First-principles data

compound  space group  case  theory  remark  result  expt.
rhombohedral V7Zn  R-3m  -  GGA-PBEsol  -  near-Fermi-level density of states (DOS, window half-width ≈ 0.4 eV) 1.188 states/eV per atom  -
(100)-oriented tetragonal NbO4Sr2 surface  I4/mmm  8.0 Å thick film  HSE  -  work function 2.07 eV  -
tetragonal RuSn2  I4/mcm  -  r²SCAN  -  near-Fermi-level density of states (DOS, window half-width ≈ 0.4 eV) 0.610 states/eV per atom  -
cubic AsCu3Se4  P-43m  P-on-Se substitution (PSe), 25% P substitution  AM05  -  near-Fermi-level density of states (DOS, window half-width ≈ 0.4 eV) 0.463 states/eV per atom  -
(110)-oriented orthorhombic Cu2MgS2Se2Si surface  Fmm2  8.3 Å thick film  r²SCAN  -  ionization energy 5.42 eV  -
trigonal OSc6  P-31m  neutral Sc vacancy (VSc), 28-atom cell, Sc-rich growth conditions  GGA-PBEsol  -  ΔEf 2.18 eV  -
(110)-oriented tetragonal Al2Fe3Ga surface  P4/mmm  8.1 Å thick film  HISS  -  net magnetization 1.33 μ_B/atom  -
monoclinic CdMgY2Zn3  Cm  -  GGA-PBEsol  -  volume per atom 20.4 Å³/atom  -
(11-20)-oriented rhombohedral C3PZr4 surface  R-3m  8.4 Å thick film  HSE  -  calculated bandgap 0.00 eV  -
rhombohedral MoS4Ta  R3m  neutral S vacancy (VS) (site 4 of 4), supercell size: 24 atoms, reference: pure elements  vdW-DF-C09  doubtful: it includes the strain energy of another functional's geometry  ΔEf 3.95 eV  -
(001)-oriented tetragonal GeK2MgSe4 surface  I-42m  10.0 Å thick film  HSE  -  avg. NN distance rNN 2.616 angstrom; film thickness (nucleus to nucleus) 9.449 angstrom; minimum interatomic distance 2.333 angstrom  -
(101)-oriented tetragonal tungsten hemiboride surface  I4/mcm  3.6 Å thick film  GGA-PBEsol  -  calculated bandgap 0.00 eV  bulk W2B (I4/mcm): band gap 0 eV (a metal, no gap)
SmZn2Al2  I4/mmm  (100) surface, 4.1 Å film  GGA-PBEsol  not the ground state  net magnetization 1.24 μ_B/atom  -
orthorhombic Cu2SSe2Si  Cmc2_1  -  HSE  -  calculated bandgap 2.00 eV  -
tetragonal AlCu2InTe4  I-4  -  HISS+SOC  -  calculated bandgap 1.67 eV  -
monoclinic Al2CuPt2Ti  P2/m  neutral Ti antisite on the Pt site (TiPt) (13-fold site), supercell size: 36 atoms, reference: pure elements  PET-OMat-S (machine-learned potential)  -  ΔEf 0.39 eV  -
Y3RuAl3Sn2  P-62m  (10-10) surface, 18.6 Å film  HSE03  -  work function 3.32 eV  -
cubic Mn3Sn  Fm-3m  -  GGA-PBEsol  not the ground state  near-Fermi-level density of states (DOS, window half-width ≈ 0.4 eV) 1.326 states/eV per atom; spin polarisation near the Fermi level 23.28 %; largest on-site spin moment 2.563 μB  Mn3Sn (hexagonal, AB-stacked breathing kagome, P63/mmc): ordered moment 3 μB (for Mn, neutron diffraction)
Mg14CrGa  P-6m2  neutral Cr-on-Mg antisite (next to 1 Cr, 1 Ga and 10 Mg), 32-atom cell  HSE  -  near-Fermi-level density of states (DOS, window half-width ≈ 0.4 eV) 0.318 states/eV per atom; spin polarisation near the Fermi level -7.48 %; total spin moment per cell 13.05 μB; largest on-site spin moment 4.351 μB  -
(010)-oriented monoclinic As3Ga2In2Sb surface  Cm  6.3 Å thick film  GGA-PBEsol  -  calculated bandgap 0.18 eV  -
trigonal AgCoH6K2  P-3m1  neutral H vacancy (VH), 30 atoms per supercell  GGA-PBEsol  -  total spin moment per cell 1 μB; largest on-site spin moment 0.455 μB  -
hexagonal CuGe2Mg3Sc3  P-62m  -  vdW-DF3-opt2  doubtful: it includes the strain energy of another functional's geometry  enthalpy of formation -0.54 eV/atom  -
tetragonal O4SbV  I4_1md  -  vdW-DF-cx  doubtful: the moment doesn't fit the electron count, so bands are partly filled on this k-mesh  largest on-site spin moment 1.769 μB  -
(001)-oriented tetragonal ScSiTi surface  P4/nmm  21.5 Å thick film  GGA-PBEsol  -  work function 3.20 eV  -